Simulation summary

When TiHf3C3N (R3m) (+1% biaxial strain in the (0001) plane) is calculated with GGA-PBEsol, the electronic density of states near the Fermi level (within about 0.2 eV) is 0.193 states/eV per atom, the E(ε) − E(0) is 3.963 meV/atom and the average in-plane stress (tensile positive) is 5.577 GPa.
Measurements on ZnSe (F-43m) find a shear modulus of 29.1 GPa, a Young's modulus of 71 GPa (Kodak Irtran 4), a C11 of 81 GPa (cubic, 293 K), a C12 of 49.8 GPa (298 K) and a C44 of 39.2 GPa (zinc blende). We ran GGA-PBE on ZnSe and found that its G_VRH is 27.04 GPa, its isotropic Young's modulus in the Voigt–Reuss–Hill (VRH) scheme is 69.99 GPa, its c11 is 79.49 GPa, its c12 is 45.28 GPa and its c44 is 36.76 GPa.
As measured, MnTiO3 (R-3) at ambient pressure has a volume of 10.89 Å³/atom (diffraction). When LiNbO3-type MnTiO3 (at 8 GPa) is calculated with rigid-ion Morse (force field), the volume is 10 A^3/atom.
When Ta3Ga (Pm-3n) is calculated with PET-OMat-S (machine-learned potential), the volume is 18 A^3/atom.
When GaAl2 (I4/mmm) is calculated with GGA-PBEsol, the Fermi velocity averaged over the Fermi surface is 13.38 10⁵ m/s.
We ran r²SCAN on Al4SbAs3 (P-43m) (-0.75% biaxial strain in the (001) plane) and found that its E(ε) − E(0) is 0.960 meV/atom and its average in-plane stress (tensile positive) is -0.846 GPa.
We ran PET-MAD-S 1.6+D3(BJ) (machine-learned potential) on InAl2Sb3 (I-4m2) and found that its volume is 31 A^3/atom.
We ran HSE06@PBE on NaTaSO2 (P4/mmm) (-2% biaxial strain in the (110) plane) and found that its calculated band gap Eg is 2.5 eV.